Calculated properties

At the PBEsol level, NaCl-type titanium(II) sulfide shows a D(E) averaged from about 0.4 eV below to about 0.4 eV above EF of 0.948 states/eV per atom and a maximum zone-centre vibrational frequency of the computational cell of 356.8 1/cm. At the PBEsol level, NbMoGa10 (R-3) shows a D(E) averaged from about 0.4 eV below to about 0.4 eV above EF of 0.249 states/eV per atom. According to MS2, Sb5AlAs6 (P-4m2) (at 6 GPa) has a D(E) averaged from about 0.4 eV below to about 0.4 eV above EF of 0.368 states/eV per atom. At the LAK level, Ge4WZrO8 (P2/m) (remark: doubtful) shows a D(E) averaged from about 0.4 eV below to about 0.4 eV above EF of 0.230 states/eV per atom. According to WC, Ta5NbC3N3 (Imm2) has a D(E) averaged from about 0.4 eV below to about 0.4 eV above EF of 0.325 states/eV per atom. According to LDA, Ag2Ga2S3Se (P1) (P1-ordered, unlike-pair fraction 50%) has a D(E) averaged from about 0.4 eV below to about 0.4 eV above EF of 0.193 states/eV per atom. At the LDA level, C14 Laves phase Fe2Nb (P63/mmc) (remark: doubtful) shows a D(E) averaged from about 0.4 eV below to about 0.4 eV above EF of 1.342 states/eV per atom, a spin polarization P close to the Fermi level of 0.58 % and a largest local spin magnetic moment μ_spin of 0.639 μ_B. According to LDA, TaIrSi (tantalum iridium silicide) (Pnma) has a D(E) averaged from about 0.4 eV below to about 0.4 eV above EF of 0.322 states/eV per atom. At the PBE level, Ta2W3VC6 (tantalum tungsten vanadium carbide) (Cm) shows a D(E) averaged from about 0.4 eV below to about 0.4 eV above EF of 0.535 states/eV per atom. At the PBE level, alpha-niobium subcarbide (Pnma) (uniaxially strained by +1.6% along [010], zero transverse strain) shows a D(E) averaged from about 0.4 eV below to about 0.4 eV above EF of 0.473 states/eV per atom. According to PBEsol, Na2IrO3 (C2/m) (+1.2% uniaxial strain along [010]) has a D(E) averaged from about 0.4 eV below to about 0.4 eV above EF of 0.480 states/eV per atom, a spin polarization P close to the Fermi level of -37.74 %, a largest local spin magnetic moment μ_spin of 0.436 μ_B, a ΔE vs. the undeformed cell of 0.666 meV/atom and a tension-positive uniaxial stress of 1.646 GPa. Measurements on Na2IrO3 (C2/m) find an ordered moment of 0.22 μB (for Ir, at a low temperature, by neutron diffraction, on a single crystal). At the rev-vdW-DF2 level, TaNbAl10 (P312) (+2.25% biaxial strain in the (0001) plane, other dimensions held) (remark: doubtful) shows a D(E) averaged from about 0.4 eV below to about 0.4 eV above EF of 0.483 states/eV per atom. According to PBEsol, As2Cl2FeNb (P-6m2) (ferromagnetic) has a D(E) averaged from about 0.4 eV below to about 0.4 eV above EF of 0.547 states/eV per atom, a spin polarization P close to the Fermi level of 7.58 % and a largest local spin magnetic moment μ_spin of 0.313 μ_B. According to PBE, Al4TiC4 (aluminum titanium carbide) (P-3m1) has a D(E) averaged from about 0.4 eV below to about 0.4 eV above EF of 0.146 states/eV per atom. At the r2SCAN level, NbW2MoSe8 (niobium tungsten molybdenum selenide) (Imm2) (+2.25% (010) biaxial strain, out-of-plane dimension fixed) (remark: doubtful) shows a D(E) averaged from about 0.4 eV below to about 0.4 eV above EF of 0.258 states/eV per atom. At the PBE+D3(BJ) level, S7SeTaW3 (P3m1) ((0001)-plane biaxial strain: -1.5%) shows a D(E) averaged from about 0.4 eV below to about 0.4 eV above EF of 0.178 states/eV per atom, a ΔE vs. the undeformed cell of 7.767 meV/atom and an average in-plane stress (σxx + σyy)/2 (tensile > 0) of -4.505 GPa.